Computed values

* Mg2STe in I-42d, (110) slab, 6.4 Å film: MS1 surface energy σ 0.48 J/m2
* Pb2CaSrTe4 in P2/m, substitutional Bi impurity at the Pb site (site 1 of 2), 1 in 8: DFT-r2SCAN computed widest DOS gap near the Fermi level EF 0.887 eV, computed HOMO-LUMO gap 0.401 eV
* MnRuSr4O8 in Cmmm, substitutional S impurity at the O site (next to 1 Mn), 1 in 16: DFT-r2SCAN (remark: not the ground state; doubtful) ΔE_sub 2.37 eV
* AuRbTe in P63/mmc, substitutional As impurity at the Te site, 1 in 8: DFT-HSE06 computed HOMO-LUMO gap 0.000 eV
* Ga2Sc2GeO8 in C2/m, neutral O vacancy (next to 3 Ga and 1 Sc), 26-atom cell, from the pure elements: DFT-PBEsol formation energy E_f 4.87 eV
* TmVO4 in I41/amd, (100) surface, 3.5 Å film: PBEsol+SOC maximum local spin moment 1.624 Bohr magnetons, largest absolute orbital contribution to an atom's magnetic moment 2.753 Bohr magnetons
* BiAg5Sc6 in C2/m, substitutional Nb impurity at the Sc site (next to 6 Ag, 2 Bi and 6 Sc), 1 in 12: DFT-PBEsol ΔE_sub 1.67 eV
* NiRhTi2Sb2 in R3m: DFT-r2SCAN D(E) averaged from about 0.2 eV below to about 0.2 eV above EF 0.774 states/eV per atom
* Ru3FeBe4Si4 in Imm2: DFT-r2SCAN formation energy -0.49 eV per atom
* beta-TaNO, substitutional Cr impurity at the Ta site, 1 in 8: r2SCAN+rVV10 net μ_spin per cell 1 Bohr magnetons, maximum local spin moment 1.260 Bohr magnetons
* Zn5CuIr2 in I4/mmm: r2SCAN-L (remark: doubtful) D(E) averaged from about 0.4 eV below to about 0.4 eV above EF 0.342 states/eV per atom
* Zn3S2Te in R3m, substitutional Al impurity at the Zn site (next to 3 S and 1 Te), 1 in 12: PBEsol+D3(BJ) ΔE_sub 0.80 eV
* Ti2Pt2GaSb in I-42d, (110) surface, 6.4 Å film: DFT-PBEsol WF 4.29 eV
* ZrAuAgK2S4 in C222: DFT-HSE06 (remark: doubtful: it includes the strain energy of another functional's geometry) energy relative to the composition-weighted average of K2Ag2ZrS4 and K2Au2ZrS4 in their C222 forms 0.494 meV/atom
* CuScSrSeTe2 in Cmcm: DFT-HSE06 computed E_gap 1.12 eV
* Al3Cu2 in P-3m1, substitutional Sn impurity at the Cu site, 1 in 12: PET-OMat-S (machine-learned potential) ΔE_sub 2.63 eV
* AlPt5 in P4/mmm, (110) slab, 7.9 Å film: r2SCAN+SOC (remark: doubtful) D(E) averaged from about 0.2 eV below to about 0.2 eV above EF 0.934 states/eV per atom
* Ga2Zn4Ba3 in C2/m: DFT-r2SCAN D(E) averaged from about 0.4 eV below to about 0.4 eV above EF 0.804 states/eV per atom
* Ca3NTe in Pm-3m, neutral native N interstitial, 40-atom cell: AM05 D(E) averaged from about 0.4 eV below to about 0.4 eV above EF 0.373 states/eV per atom
* Al3GaInAs5 in Cm, (010) slab, 6.1 Å film: DFT-r2SCAN electron affinity (EA) 4.80 eV
* ZnIr9V2 in P4/mmm, substitutional Cr impurity at the vanadium site, 1 in 8: HSE12s D(E) averaged from about 0.4 eV below to about 0.4 eV above EF 0.525 states/eV per atom
* HfIrCu4 in F-43m, neutral Cu-on-Ir antisite, 24-atom cell, from the pure elements: PET-OMat-S (machine-learned potential) formation energy E_f 0.89 eV
* Al4Ga2AsSb5 in C2, substitutional Te impurity at the Sb site (site 2 of 5), 1 in 15: DFT-HSE06 computed widest DOS gap near the Fermi level EF 1.081 eV, computed HOMO-LUMO gap 0.000 eV
* GaPt2Si in P21/m, neutral Si vacancy, 32-atom cell: DFT-PBEsol D(E) averaged from about 0.4 eV below to about 0.4 eV above EF 0.315 states/eV per atom
* ZnAuHf4C2 in P-6m2, (11-20) slab, 6.5 Å film: DFT-HSE06 WF 3.11 eV
* SnTiS2Se2 in Cm, neutral S-on-Ti antisite, 36-atom cell: PBEsol+DMFT largest local d moment surviving at long times in the paramagnet 0.039 Bohr magnetons, highest instantaneous on-site magnetic moment of the d electrons 1.452 Bohr magnetons
* Bi3Se4 in R-3m: r2SCAN+D3(BJ) lattice parameter a 4.321 Å, unit-cell parameter c 37.76 Å, volumetric mass density 7.692 g/cm^3, average distance from each atom to its closest neighbor 2.903 Å, average layer-to-layer distance 12.59 Å; vs lab value: a = 4.22, c = 40.4 Å (diffraction)
* Zn3Mg2SSe4 in Imm2: DFT-HSE06 lattice parameter a 4.050 Å, lattice parameter b 4.061 Å, unit-cell parameter c 28.81 Å
* Zr6Ru5Pd in C2/m, Hf substituting for Zr (14-fold site), 1 in 12: DFT-HSE06 D(E) averaged from about 0.4 eV below to about 0.4 eV above EF 0.430 states/eV per atom
* MnBi2Te4 in P-1, neutral Mn vacancy (site 2 of 2), 28-atom cell, from the pure elements: DFT-HSE06 (remark: not the ground state; doubtful: it includes the strain energy of another functional's geometry) formation energy E_f 2.88 eV
* TaMn2S6 in C2/m: PBEsol+DMFT largest local d moment surviving at long times in the paramagnet 2.693 Bohr magnetons, highest instantaneous on-site magnetic moment of the d electrons 3.019 Bohr magnetons
* Zn3CdTe4 in R3m, neutral Te vacancy (site 1 of 4), 32-atom cell, from the pure elements: DFT-r2SCAN formation energy E_f 3.14 eV